## ordered Cs<sub>1.5</sub>Rb<sub>0.25</sub>K<sub>0.25</sub>AuP (Cm, monoclinic)
DFT (r2SCAN) results
conduction-band effective mass: 0.37 m_e

## V<sub>2</sub>Ni<sub>7</sub> (C2/m, monoclinic)
LAK results
N(E) within ~0.2 eV of E<sub>F</sub>: 0.878 states/eV per atom

## ZrMoWO<sub>8</sub> (Cm, monoclinic)
GW (G0W0@PBE) results
calculated minimum direct band gap: 4.494 eV

## Ta<sub>6</sub>V<sub>2</sub>Pd (Immm, orthorhombic), ε = +1.5% along [010], all other strain components zero
DFT-PBEsol results
N(E) within ~0.2 eV of E<sub>F</sub>: 0.903 states/eV per atom
energy relative to the unstrained structure: 3.526 meV per atom
tension-positive uniaxial stress: 4.400 GPa

## CaZn<sub>2</sub>O<sub>3</sub> (P3m1, trigonal)
HSE06@PBE results
calculated minimum direct band gap: 2.938 eV

## C<sub>14</sub>H<sub>12</sub>F<sub>12</sub>I<sub>2</sub>N<sub>2</sub> (P-1, triclinic), at 2 gigapascals
DFT (LDA) results
mean atomic volume: 9.6 A^3/atom
experiment: C14H12F12I2N2 (P-1) at ambient pressure: volume 12.08 Å³/atom (90 K, diffraction)

## Ti<sub>6</sub>AuIn (Pm-3, cubic), at 1.5 gigapascals
AM05 results
mean atomic volume: 16.4 A^3/atom

## ordered ScTe<sub>0.75</sub>Se<sub>0.25</sub> (Fm-3m, cubic)
DFT-PBEsol results
heat of formation: -1.25 eV atom⁻¹

## Cd<sub>3</sub>Se<sub>2</sub>S (Pm, monoclinic)
PET-OMAD-S (machine-learned potential) results
mean atomic volume: 27.0 A^3/atom

## CClN (P4/nmm, tetragonal)
PET-MAD-S 1.6+D3(BJ) (machine-learned potential) results
mean atomic volume: 20.7 A^3/atom
experiment: CClN (Pmmn): volume 21.63 Å³/atom (diffraction)

## MgVO2 (C2/m)
DFT (r2SCAN) results
polycrystalline shear modulus in the Voigt-Reuss-Hill approximation: 124.0 GPa
VRH Young's modulus: 303.3 GPa
highest spin moment of any atom: 2.486 μB
ν<sub>VRH</sub>: 0.222
longitudinal acoustic velocity (polycrystalline average): 8.639 km s⁻¹
transverse wave speed c<sub>T</sub> in a polycrystalline solid: 5.162 km s⁻¹

## ordered TaNiAl<sub>0.5</sub>In<sub>0.5</sub> (P-4m2, tetragonal), same cell size and shape as Ta<sub>2</sub>Pt<sub>2</sub>AlIn
HISS results
calculated minimum direct band gap: 0.380 eV

## Zr<sub>3</sub>Pt<sub>4</sub>P<sub>4</sub> (I-42m, tetragonal)
DFT (LDA) results
conduction-band effective mass: 0.18 m_e

## ζ′-Au<sub>5</sub>Sn, +3% isotropic strain within the (0001) plane
hybrid DFT (HSE06) results
half-trace of the in-plane stress tensor (compression negative): 2.079 GPa

## AsCl<sub>3</sub> (R-3, rhombohedral), at 6 gigapascals
rev-vdW-DF2 results
remark: without LO-TO splitting
ω<sub>max</sub>(Γ): 337 cm⁻¹

## MgZn<sub>3</sub>Hg<sub>2</sub>Te<sub>6</sub> (C2, monoclinic), -0.8% isotropic strain within the (001) plane
DFT-PBEsol results
mean atomic volume: 30.7 A^3/atom

## Ti<sub>3</sub>S<sub>2</sub>Se<sub>2</sub>Te<sub>2</sub> (P3m1, trigonal)
rev-vdW-DF2 results
heat of formation: -0.94 eV atom⁻¹

## CsIrF<sub>6</sub> (R-3m, rhombohedral), under uniaxial strain of +0.75% in the [0001] direction
DFT-PBEsol results
mean atomic volume: 18.4 A^3/atom

## SrRhF6 (R-3m)
DFT (r2SCAN) results
magnetic moment: 0.12 μB per atom

## Ni<sub>3</sub>CuAl<sub>6</sub> (P3m1, trigonal), [1-100]–[0001] shear strain: +2.25%
SevenNet-0 (machine-learned potential) results
energy relative to the unstrained structure: 0.758 meV per atom
σ<sub>shear</sub>: 0.768 GPa

## MgAg<sub>2</sub>SnSe<sub>4</sub> (I-42m, tetragonal)
vdW-DF2 results
mean atomic volume: 30.5 A^3/atom

## C<sub>4</sub>Cl<sub>3</sub>CoO<sub>4</sub>Ge (R3, rhombohedral)
r2SCAN+D3(BJ) results
mass density: 2.340 g/cm³
average nearest-neighbor distance ⟨d<sub>NN</sub>⟩: 1.501 Å
length of lattice vector a: 9.843 Å
lattice parameter c: 8.879 Å
mean bond length between the Ge site and its 4 nearest neighbours: 2.201 Å

## V<sub>4</sub>Co<sub>5</sub>Sb<sub>5</sub> (I-4, tetragonal), -1% isotropic strain within the (100) plane
DFT-PBEsol results
remark: doubtful
conduction-band effective mass: 1.07 m_e

## K<sub>4</sub>WO<sub>5</sub> (I4, tetragonal), (110) plane strained biaxially by +2%, remaining dimensions unchanged
HSE06+BSE results
lowest direct exciton binding energy: 1.549 eV
lowest dipole-allowed exciton energy: 3.563 eV
index of refraction n at a wavelength of 589 nm accounting for electron-hole attraction: 1.821